Crystal; Symmetry; System; Functional; Remark; Volume [A^3/atom]; lab value
orthorhombic CdPb3Te4; Pmmm; biaxial ε∥ = +1%, (001) plane; HSE06; -; 33.4; -
tetragonal ThHfCl8; I-4m2; -; r2SCAN+D3(BJ)-ATM; -; 24.8; -
monoclinic H2HgF4; C2/m; 1.5 GPa; rVV10; -; 11.3; -
rhombohedral cesium lead bromide (CsPbBr3); R-3c; -; PET-OMAD-S (machine-learned potential); -; 39.4; CsPbBr3 (Pnma): volume = 39.83 Å³/atom (diffraction)
trigonal Au2ZrYGe2; P3m1; -; r2SCAN; doubtful: it relaxed to a cell whose proportions differ from the given one's by over 8%; 20.2; -
hexagonal Ca3BaSe4; P6_3/mmc; -; HSE06; -; 28.5; -
TiW2; Cmme; -; PBEsol; -; 15.9; -
orthorhombic Bi3Ba2; Immm; biaxial ε∥ = +1%, (001) plane; HSE06; -; 39.6; unstrained Bi3Ba2 (Immm): volume = 38.43 Å³/atom (293 K, diffraction)